First-principles data

## monoclinic tungsten aluminum carbide (W₂AlC) (Cm)
PBEsol results
volume: 12.9 Å³/atom

## orthorhombic BaSnO₃ (barium stannate) (Cmcm)
PBEsol results
shear modulus (Hill average): 65.99 GPa
Young's modulus (Hill average): 169.4 GPa
Poisson's ratio (Hill average): 0.283
longitudinal speed of sound in a polycrystal: 5.581 km/s
transverse speed of sound in a polycrystal: 3.069 km/s
expt.: BaSnO3 (Pm-3m): shear modulus = 99.9 GPa (ceramic, 298 K, 95% dense), Poisson's ratio = 0.221 (polycrystal, 95% dense, ultrasonic pulse-echo), longitudinal speed of sound = 6373 m/s (ceramic, 95% dense, ultrasonic pulse-echo), transverse speed of sound = 3.82 km/s (polycrystal, 95% dense, 295 K, ultrasonic pulse-echo); BaSnO3 (cubic, Pm-3m): Young's modulus = 244 GPa (ceramic, 298 K, about 95% dense)

## monoclinic ordered Ge₀.₁₂₅Si₀.₈₇₅ (Cm)
LDA results
remark: without LO-TO splitting
highest zone-center phonon frequency: 512 cm-1

## β-sodium disulfide
OFR2 results
volume: 20.9 Å³/atom
expt.: NaS (R-3m): volume = 26.23 Å³/atom (diffraction)

## tetragonal SrRuGa intermetallic (P4/nmm)
PBEsol results
volume: 23.1 Å³/atom

## monoclinic sodium lithium indium oxide (Na₂Li₃InO₄) (C2)
HSE06 results
remark: doubtful
hole mass (harmonic mean over directions): 1.434 m_e

## FrCsPb2F6 (Fm-3m), -1.6% biaxial strain in the (111) plane
PET-MAD-S 1.6 (machine-learned potential) results
remark: without LO-TO splitting
highest zone-center phonon frequency: 461 cm-1

## MgHg2ZnSe4 (P-42m)
HSEsol results
volume: 26.1 Å³/atom